First-principles data

When tetragonal MnPdPt3Ni3 (space group P4mm) is calculated with PW91, the calculated band gap is 0.00 eV. When orthorhombic Cs2Pt3S2Se2 (space group Fmm2) is calculated with HSE06@PBE, the calculated band gap is 2.41 eV. As measured, unstrained PbSe0.5S0.5 (alloy, Fm-3m) has a band gap of 0.33 eV (300 K). When tetragonal ordered PbSe0.5S0.5 (space group P4/mmm) (+2.4% [001] uniaxial strain) is calculated with DFT-LDA, the calculated band gap is 0.27 eV. When tetragonal CuAl3 (space group I4/mmm) (at the lattice parameters of AgAl3) is calculated with DFT (PBEsol), the calculated band gap is 0.00 eV. When monoclinic Li2TaO2 (space group C2/m) (at the lattice parameters of Li2VO2) is calculated with DFT (PBE), the calculated band gap is 0.00 eV. We ran DFT (PBEsol) on monoclinic TaMo5N6 (space group C2/m) (-2.4% [010] uniaxial strain) and found that its calculated band gap is 0.00 eV. Experimentally, SnS2 (P-3m1) has a band gap of 2.22 eV (single crystal, n-type, grown by chlorine vapor transport). When berndtite (SnS2) (space group P-3m1) (+5.4% shear, axes [1-100] and [0001]) is calculated with PBE0, the calculated band gap is 2.78 eV. When cubic K2ReBr6 (-1% equibiaxial strain in (111)) is calculated with DFT (PBE) (remark: not the ground state; doubtful), the calculated band gap is 1.03 eV. When monoclinic Sc2GeSnO7 (space group Cm) is calculated with DFT (PBE), the calculated band gap is 3.38 eV. Experimentally, unstrained HfO2 (monoclinic, P21/c) has a band gap of 5.8 eV. When t-HfO2 (+4.5% shear, axes [100] and [001]) is calculated with GW (G0W0@PBE), the calculated band gap is 6.42 eV. We ran DFT (PBE) on trigonal Ti2Si3C5 (space group P3m1) and found that its calculated band gap is 1.09 eV. Experimentally, unstrained LaAlO3 (R-3c) has a band gap of 5.6 eV (single crystal, optical measurement). When cubic perovskite LaAlO3 (biaxially strained by +2% in the (111) plane, cell otherwise fixed) is calculated with GW (G0W0@PBEsol), the calculated band gap is 4.67 eV. When tetragonal BaCa2Sn3O9 (space group P4/mmm) is calculated with DFT-LDA, the calculated band gap is 1.57 eV. We ran GW (G0W0@PBE) on trigonal YScAlN3 (space group P3m1) (+0.5% equibiaxial strain in (0001)) and found that its calculated band gap is 1.06 eV. When tetragonal BaPbTi2O6 (space group P4mm) is calculated with DFT (PBEsol), the calculated band gap is 1.83 eV. When Pt2NiPdGe2Si2 (space group Pm) is calculated with DFT (PBEsol), the calculated band gap is 0.00 eV. When monoclinic In2GaAlO6 (space group Cm) (-2% equibiaxial strain in (001)) is calculated with PBE0@PBE, the calculated band gap is 3.75 eV. We ran GW (G0W0@PBE) on orthorhombic Ga2Al2AsP3 (space group Fmm2) (+2% strain along the [010] axis, no transverse cell relaxation) and found that its calculated band gap is 1.94 eV. We ran DFT (PBEsol) on HfZrGe2O8 (space group I-4) (-4.5% biaxial strain in the (001) plane) and found that its calculated band gap is 4.25 eV. When cubic LuRu3C (space group Pm-3m) (+2.4% equibiaxial strain in (110)) is calculated with r2SCAN meta-GGA, the calculated band gap is 0.00 eV. Experiment gives Ag2PbGeS4 (orthorhombic, Ama2) a band gap of 1.68 eV. When orthorhombic Ag2PbGeS4 (space group Aem2) is calculated with DFT (PBE), the calculated band gap is 0.00 eV. We ran DFT (PBEsol) on orthorhombic Li3BiAs2Cl2 (space group Fmm2) (external pressure of 3 GPa) and found that its calculated band gap is 0.00 eV. Experiment gives As2S3 (amorphous) an optical gap of 2.4 eV (298 K, Tauc gap, approximate, optical absorption). When monoclinic As2S3 (space group C2/m) is calculated with TASK, the calculated band gap is 1.19 eV. We ran HSE06@PBE on beta-Na3SbS4 and found that its calculated band gap is 2.99 eV. When monoclinic TaNbO5 (space group P21/m) (biaxially strained by +3% in the (001) plane, cell otherwise fixed) is calculated with HSE06@PBE, the calculated band gap is 3.47 eV. When orthorhombic HfZr2VO8 (space group Amm2) is calculated with WC, the calculated band gap is 0.00 eV. We ran DFT (PBEsol) on hexagonal KPbAs (space group P63/mmc) and found that its calculated band gap is 0.00 eV. When trigonal NiCuIn3 (space group P3m1) (-1.5% [1-100] uniaxial strain) is calculated with DFT (PBEsol), the calculated band gap is 0.00 eV. When tetragonal BaSrHf2O6 (space group P4/mmm) is calculated with r2SCAN meta-GGA, the calculated band gap is 4.21 eV. When orthorhombic In2AlP2As (space group Imm2) (-1% [010] uniaxial strain) is calculated with HSE06@PBE, the calculated band gap is 1.81 eV. We ran DFT-LDA on T-phase BiFeO3 (space group P4mm) (remark: not the ground state; doubtful: the gap is so narrow that the bands may be crossed or inverted) and found that its calculated band gap is 0.12 eV. We ran revPBE on LaYAl2O6 (space group R32) (-1.2% uniaxial strain along [0001]) and found that its calculated band gap is 4.62 eV.